hcp Ru (P63/mmc, No. 194), under biaxial strain of +2.25% in the (0001) plane, other dimensions fixed / GFN1-xTB (tight binding) (remark: without LO-TO splitting) / highest zone-center phonon 178 cm⁻¹
CuAu-type LiBi, at a pressure of 1 GPa / GGA-PBE (remark: without LO-TO splitting) / highest zone-center phonon 272 cm⁻¹
Hg2STe (P3m1), on the lattice of Cd2STe / GGA-PBEsol (remark: without LO-TO splitting) / highest zone-center phonon 245 cm⁻¹
YAlO3 (Imma, No. 74) / PBEsol+D3(BJ)-ATM (remark: without LO-TO splitting) / highest zone-center phonon 776 cm⁻¹
NaBiS2 (P4/mmm, No. 123) / GGA-PBE (remark: without LO-TO splitting) / highest zone-center phonon 252 cm⁻¹
MoSSe, nanosheet / GFN1-xTB (tight binding) (remark: without LO-TO splitting) / highest zone-center phonon 377 cm⁻¹
rutile TiO2 (P42/mnm), +2% uniaxial strain along [001] / r²SCAN (remark: without LO-TO splitting) / highest zone-center phonon 812 cm⁻¹; vs experiment: unstrained TiO2 (rutile, P42/mnm): highest zone-centre phonon 826 cm⁻¹ (Raman-active B2g mode)
Ge5Se2Te3 (R-3m) / PET-OMat-S (machine-learned potential) (remark: without LO-TO splitting) / highest zone-center phonon 185 cm⁻¹
KTlBr2 (P-3m1), on the lattice of KTlI2 / GGA-PBE (remark: without LO-TO splitting) / highest zone-center phonon 87 cm⁻¹
cubic SrTiO3 (Pm-3m, No. 221), uniaxial strain ∥ [001]: -1% / GGA-PBE (remark: without LO-TO splitting) / highest zone-center phonon 527 cm⁻¹; vs experiment: unstrained SrTiO3 (cubic perovskite, Pm-3m): highest zone-centre phonon 546.1 cm⁻¹ (single crystal, 300 K, FTIR reflectivity)
zinc-blende ZnS, +1.5% shear deformation between [001] and [110] / PET-MAD-S 1.6 (machine-learned potential) (remark: without LO-TO splitting) / highest zone-center phonon 279 cm⁻¹; vs experiment: unstrained ZnS (F-43m): highest zone-centre phonon 277 cm⁻¹ (Raman scattering at room temperature)
Nb2TaCN2 (P3m1) / MACE-MPA-0 (machine-learned potential) (remark: without LO-TO splitting) / highest zone-center phonon 530 cm⁻¹
α-ZrNBr, same cell size and shape as ZrNI / PBE+D3(BJ) (remark: without LO-TO splitting) / highest zone-center phonon 623 cm⁻¹
Na2KSe3 (Amm2, No. 38) / SevenNet-l3i5 (machine-learned potential) (remark: without LO-TO splitting) / highest zone-center phonon 242 cm⁻¹
TiTaRuCu (F-43m, No. 216), at a pressure of 4 GPa / GGA-PBE (remark: without LO-TO splitting) / highest zone-center phonon 225 cm⁻¹
Ga3NSe3 (P-62m, No. 189) / PET-OMat-S+D3(BJ) (machine-learned potential) (remark: without LO-TO splitting) / highest zone-center phonon 736 cm⁻¹